Within OFR2, RbGaH (R-3m) is found to have an average volume per atom of 22.9 Å^3/atom.
Within HSEsol, CuScAl4O8 (R3m) is found to have an average volume per atom of 9.6 Å^3/atom.
AgLaO (P4/nmm) was studied in MACE-MPA-0 (machine-learned potential), where its average volume per atom equals 21.3 Å^3/atom.
SnNbTi2 (Ama2) was studied in DFT (PBEsol), where its average volume per atom equals 17.6 Å^3/atom.
Within vdW-DF3-opt1, TiSrP2O8 (P-3) is found to have an average volume per atom of 12.3 Å^3/atom. In experiments on TiSrP2O8 (C2/c), the volume is 12.90 Å³/atom (293 K, diffraction).
Within DFT (PBEsol), Ga2AgPd2Sc (P-3m1) is found to have an average volume per atom of 16.0 Å^3/atom.
Within GFN1-xTB (tight binding), CoSi (cobalt monosilicide) (Pnma) (remark: doubtful: it relaxed to a cell whose proportions differ from the given one's by over 8%) is found to have an average volume per atom of 12.6 Å^3/atom.
Within optB88-vdW, fluorite-type Sn2Pt is found to have an average volume per atom of 24.4 Å^3/atom. Experimentally, it has a volume of 22.19 Å³/atom (diffraction).
Cu3AgCo (R3m) was studied in EAM (force field), where its average volume per atom equals 13.0 Å^3/atom.
Au2Nb3 (I4/mmm) was studied in DFT (PBEsol), where its average volume per atom equals 17.3 Å^3/atom. Measurements on it find a volume of 17.34 Å³/atom (diffraction).
Within r2SCAN meta-GGA, ZnAgPd2 (Fm-3m) (under 16 GPa) is found to have an average volume per atom of 13.8 Å^3/atom.
Within r2SCAN meta-GGA, WCdS4 (I41/a) is found to have an average volume per atom of 27.1 Å^3/atom.
Within r2SCAN+D3(BJ), Cd2RbBO3Br2 (R32) is found to have an average volume per atom of 26.9 Å^3/atom.
Zn2IrCd (I-4m2) was studied in DFT-LDA, where its average volume per atom equals 14.3 Å^3/atom.
Within r2SCAN meta-GGA, VTiCN (P2/m) is found to have an average volume per atom of 9.2 Å^3/atom.
Within DFT (PBEsol), Cu4KS3 (P4/mmm) is found to have an average volume per atom of 16.7 Å^3/atom.